1. orthorhombic BaSrPbF6 (Imm2), -2% strain applied along the [100] axis: DFT (PBEsol) atomic volume 17.3 Å³ per atom
2. TaRuN (P4/nmm): DFT (PBEsol) atomic volume 11.8 Å³ per atom
3. α-SrSiO3 (C2/c), -1.5% biaxial strain in the (010) plane: rigid-ion Morse (force field) atomic volume 15.2 Å³ per atom [observed: unstrained SrSiO3 (C2/c): volume 14.87 Å³/atom (293 K, diffraction)]
4. monoclinic Y2C3N6 (C2/m), (001) biaxial strain, ε = -2.4%: DFT (PBEsol) atomic volume 12.0 Å³ per atom
5. orthorhombic Zr3Ir4Ge4 (Immm): DFT (PBEsol) atomic volume 16.4 Å³ per atom
6. hexagonal ZrNb2AlC2 (P63/mmc): DFT (PBEsol) atomic volume 13.8 Å³ per atom
7. triclinic Th2NAsO (P1): r2SCAN+rVV10 atomic volume 19.8 Å³ per atom
8. hexagonal Te2Se (P63mc), optimized starting from the Cmc2_1 phase: r2SCAN+D3(BJ) atomic volume 30.3 Å³ per atom